Calculated properties

Compound & Symmetry & Case & Functional & Remark & Result & experiment \\
\hline
CoNiCu$_{2}$ & P3m1, #156 & - & PET-OMat-S (machine-learned potential) & - & shear modulus (Hill average) 65.27 GPa; Young's modulus (Hill average) 173.3 GPa; elastic constant C11 271.8 GPa; elastic constant C12 138.7 GPa; elastic constant C13 97.63 GPa; elastic constant C33 296.1 GPa & - \\
ilmenite NiTiO$_{3}$ & - & +2.4% [1$\bar{1}$00] uniaxial strain & PBE+U & - & largest spin moment on one atom 1.746 μB & unstrained NiTiO3 (trigonal, R-3): ordered moment 2.2 μB (for Ni, 4.2 K) \\
Cd5S4Te & R-3m & - & GGA-PBEsol & - & density of states within about 0.2 eV of the Fermi level 0.137 states/eV per atom & - \\
IrPt$_{2}$TiSi$_{4}$ & Pm, #6 & lattice fixed to that of IrPt$_{2}$NiSi$_{4}$ & GGA-PBE & - & calculated band gap 0.00 eV & - \\
NbHfPb2O6 & P4/mmm, no. 123 & - & MACE-MPA-0 (machine-learned potential) & - & lowest optical phonon at the zone centre (negative if imaginary) -84.51 cm⁻¹ & - \\
NaMgSb & P4/nmm, #129 & biaxially strained by -3.6% in the (001) plane, cell otherwise fixed & GGA-PBE & without LO-TO splitting & highest zone-center phonon 293 cm-1 & - \\
Pb2SnGe & P-4m2 & - & r²SCAN & - & volume 35.2 Å³/atom & - \\
CaH$_{2}$ & Fm$\bar{3}$m, #225 & - & AM05 & - & volume 13.1 Å³/atom & CaH2 (Pnma): volume 11.98 Å³/atom (diffraction) \\
Ga$_{4}$P$_{3}$Sb & Amm2, #38 & - & GFN1-xTB (tight binding) & - & lowest optical phonon at the zone centre (negative if imaginary) 36.80 cm⁻¹ & - \\
GeSi3O8 & C2/m & +1% biaxial strain in the (001) plane & GGA-PBEsol & - & longest distance from O to its first shell of neighbours 1.902 Å; strain normal to the (001) plane -0.943 % & - \\
Si & Pm$\bar{3}$m, #221 & external pressure of 10 GPa & GGA-PBEsol & - & volume 14.7 Å³/atom & Si (Fd-3m) at ambient pressure: volume 20.02 Å³/atom (298 K, diffraction) \\
YAl2 & Fd-3m & - & GGA-PBEsol & without LO-TO splitting & highest zone-center phonon 394 cm-1 & - \\
Li$_{2}$TaAsO$_{6}$ & R3, #146 & - & PET-OMat-S (machine-learned potential) & - & shear modulus (Hill average) 118.2 GPa; Young's modulus (Hill average) 281.5 GPa; elastic constant C11 282.1 GPa; elastic constant C12 45.10 GPa; elastic constant C13 102.7 GPa; elastic constant C33 318.0 GPa & - \\
WMoSe3Te & - & sheet & GGA-PBEsol & doubtful & electron affinity 3.97 eV & - \\
Al2AsP & P3m1 & - & LDA & - & density 3.117 g/cm³; mean distance to the nearest neighbour 2.387 Å; lattice constant a 3.911 Å; lattice constant c 12.86 Å; mean distance from the P site to its 4 nearest neighbours 2.377 Å & - \\
MgScInC & P$\bar{6}$m2, #187 & - & SevenNet-l3i5 (machine-learned potential) & - & volume 18.9 Å³/atom & - \\